DFT results

GGA-PBEsol gives HfMoO<sub>9</sub>Ti (P4mm) (in the TiMoIrO<sub>9</sub> lattice) a magnetic moment per atom of 0.3 μB per atom.

r²SCAN gives P3-type NaS<sub>2</sub>V (uniaxial [11-20] strain of -2%) (remark: not the ground state) a magnetic moment per atom of 0.5 μB per atom.

GGA-PBEsol predicts that CuFeO<sub>2</sub> (C2/m) (biaxially strained by +1.2% in the (001) plane) has a magnetic moment per atom of 0.0 μB per atom. When unstrained CuFeO2 (delafossite, rhombohedral, R-3m) is measured, the saturation moment per atom is 1.25 μB (powder, in a saturating field, 8 K, pulsed-field magnetization).

r²SCAN gives MnFeNi4Ga2 (P4/mmm) a magnetic moment per atom of 1.1 μB per atom.

HSE gives AsBaMoO<sub>6</sub> (P-31c) a magnetic moment per atom of 0.1 μB per atom.

SCAN gives AgF<sub>6</sub>NaV (F-43m) a magnetic moment per atom of 0.1 μB per atom.

PBEsol+SOC gives FeInIr<sub>2</sub> (Fm-3m) (in the MgFeIr<sub>2</sub> lattice) a magnetic moment per atom of 1.0 μB per atom.

SCAN gives AlNi<sub>2</sub>Pd<sub>2</sub> (I4/mmm) a magnetic moment per atom of 0.3 μB per atom.

r²SCAN gives Co<sub>5</sub>Ge<sub>3</sub>Ni (P6<sub>3</sub>/mcm) a magnetic moment per atom of 0.3 μB per atom.

DFT-LDA predicts that BiVCl6 (R-3) (+2% uniaxial strain along [0001]) has a magnetic moment per atom of 0.2 μB per atom.

optPBE-vdW gives Co<sub>2</sub>Pd<sub>3</sub>Pt<sub>4</sub> (C2/m) a magnetic moment per atom of 0.7 μB per atom.

GGA-PBEsol predicts that Fe<sub>2</sub>LaSi (P6<sub>3</sub>/mmc) has a magnetic moment per atom of 0.6 μB per atom.